Simulation summary

## ScYGaN3 (space group P3m1), on the lattice of ScInGaN3
DFT-PBEsol results
elastic constant C33: 435.0 GPa
elastic constant C44: 101.2 GPa
Poisson's ratio (Hill average): 0.298
longitudinal speed of sound in a polycrystal: 7.930 km/s
transverse speed of sound in a polycrystal: 4.255 km/s
elastic Debye temperature: 634.8 K

## wurtzite ZnS (space group P63mc), +0.8% biaxial strain in the (0001) plane
HSE03 results
calculated band gap: 3.31 eV
experiment: unstrained ZnS (2H, P63mc): band gap 3.91 eV (2 K, gap at Gamma)

## rocksalt titanium(III) nitride (space group Fm-3m), uniaxially strained by -1% along [111]
MEAM (force field) results
volume: 9.5 Å³ per atom
experiment: unstrained TiN (Fm-3m): volume 9.51 Å³/atom (diffraction)

## rhombohedral ScAlN2 (scandium aluminum nitride) (space group R-3m), -2.4% equibiaxial strain in (0001), other strain components zero
LAK results
calculated smallest direct gap: 3.271 eV

## hcp titanium, under 15 GPa pressure
DFT (LDA) results
remark: without LO-TO splitting
highest zone-center phonon: 276 cm⁻¹

## tetragonal TiTaRe2 intermetallic (space group P4mm)
DFT-PBEsol results
lowest optical phonon at the zone centre (negative if imaginary): 114.4 cm⁻¹
resistivity from phonons at 300 K (in the basal plane): 8.215 μΩ cm
resistivity from phonons at 300 K (along c): 10.16 μΩ cm
electron-phonon coupling constant λ: 0.269
electrons' mean free path at 300 K: 12.74 nm

## Zn2HgSSe2 (space group I-4m2)
Stillinger-Weber (force field) results
remark: without LO-TO splitting
highest zone-center phonon: 427 cm⁻¹

## rhombohedral GaF3 (gallium(III) fluoride) (space group R-3c)
revTPSS results
volume: 11.7 Å³ per atom
experiment: volume 11.77 Å³/atom (293 K, diffraction)

## hexagonal RuNbN2 (ruthenium niobium nitride) (space group P-6m2)
DFT-PBEsol results
density: 8.952 g/cm³
mean distance to the nearest neighbour: 2.166 Å
lattice constant a: 2.918 Å
lattice constant c: 5.584 Å
mean distance from the Ru site to its 6 nearest neighbours: 2.234 Å

## HfNb2N3 (space group I4/mmm)
DFT-PBEsol results
shear modulus (Hill average): 134.5 GPa
Young's modulus (Hill average): 351.4 GPa
elastic constant C11: 520.2 GPa
elastic constant C12: 303.6 GPa
elastic constant C13: 120.0 GPa
elastic constant C33: 594.5 GPa

## tetragonal PbTiO3 (lead(II) titanate) (space group P4mm), under 12 GPa pressure
DFT-PBEsol results
hole mass (harmonic mean over directions): 0.399 m_e
shear modulus (Hill average): 90.17 GPa
Young's modulus (Hill average): 237.0 GPa
elastic constant C11: 388.8 GPa
elastic constant C12: 156.7 GPa
experiment: PbTiO3 (P4mm) at ambient pressure: Young's modulus 81 GPa (298 K); PbTiO3 (tetragonal, P4mm) at ambient pressure: C11 237 GPa, C12 90 GPa

## Al2AsSb (space group P-4m2), +1.5% biaxial strain in the (001) plane
DFT (LDA) results
electron effective mass: 0.10 electron masses

## tetragonal RuCoSi2 (ruthenium cobalt silicide) (space group P4/mmm)
DFT-PBE results
formation energy: -0.47 eV per atom

## tetragonal Al3InP2As2 (space group P-4m2)
PET-OMAD-S (machine-learned potential) results
volume: 22.8 Å³ per atom

## tetragonal TiCoCu2 intermetallic (space group P4mm)
DFT-PBE results
remark: doubtful
density of states within about 0.2 eV of the Fermi level: 0.571 states/eV per atom

## rhombohedral potassium metaniobate (space group R3m), -2.25% equibiaxial strain in (0001), other strain components zero
RPBE results
calculated band gap: 2.58 eV